Calculated properties

monoclinic Sc$_4$Zr$_{11}$GeS$_{30}$ (C2/m); r²SCAN; volume: 23.3 Å^3/atom
cubic BaZrO3 (Pm-3m); r²SCAN; volume: 14.9 Å^3/atom; vs observed: volume = 14.73 Å³/atom (diffraction)